We ran HSE06 on Cr4In [I4/m] (remark: without LO-TO splitting) and found that its highest zone-center phonon frequency is 335 cm-1.

When Cs₅CuO₂Te [#123] is calculated with PBEsol (remark: without LO-TO splitting), the highest zone-center phonon frequency is 608 cm-1.

We ran r2SCAN on Cs₂KZrOH₅ [#107] (+1% uniaxial strain along [100], other dimensions held) (remark: without LO-TO splitting) and found that its highest zone-center phonon frequency is 1449 cm-1.

We ran r2SCAN on ordered Sc₀.₆Ga₀.₂Al₀.₂N [#160] (remark: without LO-TO splitting) and found that its highest zone-center phonon frequency is 780 cm-1.

When C2HgN2 [I-42d] (at 0.5 GPa) is calculated with rVV10 (remark: without LO-TO splitting), the highest zone-center phonon frequency is 2193 cm-1. When C2HgN2 (I-42d) at ambient pressure is measured, the highest zone-centre phonon is 2194 cm⁻¹ (infrared spectroscopy).

We ran PET-OMAD-S (machine-learned potential) on ordered BeZnS₁.₂₅Se₀.₇₅ [#160] (remark: without LO-TO splitting) and found that its highest zone-center phonon frequency is 603 cm-1.

We ran MACE-MPA-0 (machine-learned potential) on MnPtO₃ [#148] (remark: without LO-TO splitting) and found that its highest zone-center phonon frequency is 571 cm-1.

We ran rVV10 on β-gallium monoselenide [#194] (remark: without LO-TO splitting) and found that its highest zone-center phonon frequency is 287 cm-1. In the lab, it shows a highest zone-centre phonon of 306.4 cm⁻¹ (hexagonal layered (beta), single crystal, Raman scattering).

We ran r2SCAN on sodium hexachloroplumbate(IV) [#164] (remark: without LO-TO splitting) and found that its highest zone-center phonon frequency is 280 cm-1.

When SrCaPt₂Zn [#44] is calculated with PET-OMat-S (machine-learned potential) (remark: without LO-TO splitting), the highest zone-center phonon frequency is 190 cm-1.

When BaZnCd3 [I4mm] is calculated with PET-OMat-S (machine-learned potential) (remark: without LO-TO splitting), the highest zone-center phonon frequency is 125 cm-1.

We ran PBEsol on Cu2HgTiTe4 [I-42m] (remark: without LO-TO splitting) and found that its highest zone-center phonon frequency is 284 cm-1.

We ran PBEsol on ordered Ba₀.₅Ca₀.₅Au [#123] (remark: without LO-TO splitting) and found that its highest zone-center phonon frequency is 180 cm-1.

We ran vdW-DF on GaAuBi₂ [#160] (remark: without LO-TO splitting) and found that its highest zone-center phonon frequency is 152 cm-1.

We ran PBEsol on LuCoZn [Imma] (remark: without LO-TO splitting) and found that its highest zone-center phonon frequency is 283 cm-1.

We ran HSE06 on ScNbMoGa [#99] (+1% biaxial strain in the (110) plane) (remark: without LO-TO splitting) and found that its highest zone-center phonon frequency is 275 cm-1.

When ZnAsP [#24] is calculated with LDA (remark: without LO-TO splitting), the highest zone-center phonon frequency is 387 cm-1.

When ordered In₀.₅Ga₀.₅As [#156] is calculated with PBEsol (remark: without LO-TO splitting), the highest zone-center phonon frequency is 244 cm-1.

We ran PBEsol on La₄ZrPb₃O₄ [#107] (remark: without LO-TO splitting) and found that its highest zone-center phonon frequency is 503 cm-1.

We ran PET-OMAD-S (machine-learned potential) on molybdenum mononitride [#194] (+2.4% biaxial strain in the (10-10) plane) (remark: without LO-TO splitting) and found that its highest zone-center phonon frequency is 575 cm-1.

We ran PBEsol on Ca2SnGeSe4 [P2/m] (-0.75% biaxial strain in the (001) plane) (remark: without LO-TO splitting) and found that its highest zone-center phonon frequency is 222 cm-1.

We ran SevenNet-0 (machine-learned potential) on Cd₂AsI [#122] (at 3 GPa) (remark: without LO-TO splitting) and found that its highest zone-center phonon frequency is 235 cm-1.

We ran SevenNet-0 (machine-learned potential) on chromium diarsenide [#58] (remark: not the ground state; doubtful: it relaxed to a cell whose proportions differ from the given one's by over 8%; without LO-TO splitting) and found that its highest zone-center phonon frequency is 268 cm-1.

We ran r2SCAN on B₃GaN₄ [#156] (remark: without LO-TO splitting) and found that its highest zone-center phonon frequency is 1237 cm-1.